First-principles data

Formula; Symmetry; Case; Theory; Remark; Result; experiment
sillimanite (Al2SiO5); Pnma; Sn substituting for Al (4-fold site), 1 in 8; DFT (PBEsol); doubtful; energy of substitution 6.23 eV; -
Zr3GeO8; I-42m, No. 121; neutral O vacancy defect (4-fold site), calculated in a cell of 24 atoms; revPBE; -; "calculated max. energy gap near EF 2.835 eV; calculated HOMO-LUMO gap 2.835 eV"; -
Bi3SbI12; R3, No. 146; -; AM05; doubtful: it includes the strain energy of another functional's geometry; enthalpy of formation -0.75 eV/atom; -
monoclinic ZrO2; P21/c; (001) surface, 10.6 Å film; DFT (LDA); doubtful: the cells may differ in a second way, such as a distortion that only some of them made, so their differences needn't come from the stated change; IP 7.52 eV; -
SnBiSbTe4; R3m, No. 160; -; DFT (LDA); -; calculated electronic band gap 0.20 eV; -
Si3C; Imm2, No. 44; -; GFN1-xTB (tight binding); -; "longitudinal sound speed in the polycrystalline material 9.394 km s⁻¹; speed of sound (shear waves, polycrystal) 5.160 km s⁻¹; Debye temperature from elastic constants 677.4 K"; -
alpha-LiGaO2; R-3m, No. 166; -; DFT (PBE); -; "Hill shear modulus 72.49 GPa; Young's modulus E in the Hill approximation 182.0 GPa; c11 311.9 GPa; c12 92.29 GPa; c13 36.25 GPa; c33 203.9 GPa"; -
CdI2-type HfS2; -; two-dimensional structure, 3-layer-thick film; DFT (r2SCAN); -; EA 5.13 eV; -
chalcopyrite ZnSnAs2(110) surface; -; slab thickness = 6.2 Å; WC; doubtful: the gap is so narrow that the bands may be crossed or inverted; calculated Eg (direct) 0.521 eV; bulk ZnSnAs2 (I-42d): band gap = 0.75 eV
AlBN2(11-20) surface; P3m1, No. 156; slab thickness = 7.1 Å; DFT (PBE); -; IP 4.95 eV; -
Nb2WVO8; P2/m; -; DFT (LDA); -; net magnetic moment μ 0.12 μB per atom; -
monoclinic CuF2; P21/c; (001) surface, 4.7 Å film; RPBE; -; DOS within ~0.2 eV of EF 1.042 states/eV per atom; -
LiGaSe2; I-42d, No. 122; -; DFT (PBEsol); without LO-TO splitting; maximum zone-center phonon frequency (no LO-TO splitting) 346 1/cm; -
Nb2CAs MAX phase; -; neutral Nb vacancy defect, vs. pure elements, 32 atoms/cell; MACE-MPA-0 (machine-learned potential); -; formation enthalpy 3.40 eV; -
KAlF4(100) surface; I-4m2, No. 119; slab thickness = 11.0 Å; DFT (PBE); -; EA 2.67 eV; -
ordered Al0.75Ga0.25As; P-43m, No. 215; -; DFT (PBEsol); -; bulk modulus K 72 GPa; -
VCo2Al; Fm-3m; (110) surface, 8.0 Å film; DFT (PBEsol); -; surface energy γ 2.40 J/m2; -
wurtzite SiGe; P63mc; (11-20) surface, 5.9 Å film, hydrogen-capped; DFT (r2SCAN); -; IP 5.23 eV; -
epsilon-InSe; P-6m2, No. 187; two-dimensional structure, 3-layer-thick film; r2SCAN+D3(BJ); -; IP 5.76 eV; -
α-quartz GeO2(0001) surface; -; slab thickness = 5.7 Å; DFT (PBEsol); -; EA 6.06 eV; -
ordered LiZnAs0.75P0.25; P-43m, No. 215; -; DFT (PBE); -; enthalpy of formation -0.53 eV/atom; -
ordered ZnSe0.25Te0.75; Amm2, No. 38; -; DFT (r2SCAN); -; "unit-cell parameter a 4.248 Å; unit cell dimension b 8.494 Å; unit-cell parameter c 12.00 Å"; -
Cd2V2O7; C2/m; (110) surface, 5.5 Å film; vdW-DF; -; calculated Eg (direct) 2.566 eV; -
Ti4SiPd; P-6m2; -; DFT (PBE); -; V/N 15.9 Å³/atom; -
Ti2N2O(010) surface; Cmc21, No. 36; slab thickness = 12.1 Å; DFT (PBE); -; calculated electronic band gap 1.89 eV; -
Sr2ZrSnO6; Fm-3m, No. 225; -; MACE-MPA-0 (machine-learned potential); -; enthalpy of formation -2.87 eV/atom; -
GeSb2SeTe3; -; neutral antisite Ge on the Se sublattice in a sheet, vs. pure elements, 28 atoms/cell; DFT (PBE); -; formation enthalpy 1.60 eV; -
FeB-type TiSi; Pnma; (100) surface, 16.3 Å film; RPBE; doubtful: it includes the strain energy of another functional's geometry; surface energy γ 2.17 J/m2; -
HfTi2VO8; Cm; -; B3LYP; -; highest spin magnetic moment among all atomic sites 0.986 μB; -
PtBi2(10-10) surface; P31m, No. 157; slab thickness = 5.8 Å; DFT (PBE); -; "nearest-neighbor distance averaged over all atoms 2.721 Å; slab thickness d between the centres of the outermost atoms 4.553 Å; smallest interatomic separation 2.691 Å"; -
Sc2Ta2GaAs(110) surface; F222, No. 22; slab thickness = 6.8 Å; DFT (r2SCAN); -; calculated electronic band gap 0.00 eV; -
GaP; -; slab model of the (110) surface, approximately 10 Å thick, with As on the outermost P sites; PBE0@PBE; -; EA 3.70 eV; -